Calculated properties

Crystal; Space group; System; Functional; Remark; Result; experiment
Sn4Ni3; C2/m; -; MACE-MPA-0 (machine-learned potential); -; cell volume per atom 18 Å³ per atom; volume = 17.86 Å³/atom (diffraction)
In2Pb2S3Po2; P-3m1; biaxial ε∥ = +2.4%, (0001) plane; r2SCAN+rVV10; -; calculated direct band gap 0.227 eV; -
NiPdFeV; P2/m; keeping the MnFePdNi lattice; PBEsol+SOC; -; net magnetic moment μ 0.6 Bohr magnetons per atom; -
Hf2ZrVMn2Si4; Cm; +2.4% uniaxial strain along [010]; r²SCAN; doubtful: the average over energy may be far from the value at the Fermi level itself, and can even change the other way; electronic DOS in a window of about ±0.2 eV centered on the Fermi energy 0.626 states/eV per atom; -
Al2ZnSiN4; I-42m; -; PET-MAD-S 1.6 (machine-learned potential); -; E_f -1.3 eV/atom; -
Cu2V; Cmcm; keeping the VAu2 lattice; GGA-PBEsol; -; net magnetic moment μ 0.0 Bohr magnetons per atom; -
NbZrInC; P-3m1; -; r2SCAN+SOC; -; cell volume per atom 17 Å³ per atom; -
TaTi3P4; C2; -; r²SCAN; -; cell volume per atom 16 Å³ per atom; -
CoTiSi; P-62m; biaxial ε∥ = -3%, (10-10) plane; r²SCAN; -; "unit-cell parameter c 3.593 angstrom; mass density 6.083 g/cc; average nearest-neighbor distance ⟨dNN⟩ 2.357 angstrom; min. Ti–1NN distance 2.506 angstrom; distance from Ti to its farthest first-shell neighbor 3.145 angstrom; perpendicular strain ε⊥ along the (10-10) normal 2.540 %"; -
Al4Ni3Ru2W; P4mm; -; MVS; -; "reflectance (589 nm) 47.77 %; index of refraction at 589 nm 2.980; imaginary part of the refractive index at 589 nm 2.642; index of refraction at 193 nm 1.812; imaginary part of the refractive index at 193 nm 2.106"; -
Pd2FeTi; I4/mmm; -; PBEsol+SOC; -; net magnetic moment μ 0.6 Bohr magnetons per atom; -
CuSc5Se6S2; R3m; biaxial ε∥ = +0.5%, (0001) plane; GGA-PBEsol; -; calculated VBM–CBM gap 0.8 eV; -
CrW2NbN2; P4mm; -; GGA-PBEsol; -; E_f -0.6 eV/atom; -
ordered SrNiGe0.5Si0.5; P4mm; -; HSE06; -; electronic DOS in a window of about ±0.2 eV centered on the Fermi energy 0.461 states/eV per atom; -
ordered In0.5Ga0.5Sb0.75As0.25; R3m; -; vdW-DF-C09; -; E_f -0.1 eV/atom; -
Pd12W; Im-3; -; PET-OMat-S (machine-learned potential); -; cell volume per atom 16 Å³ per atom; -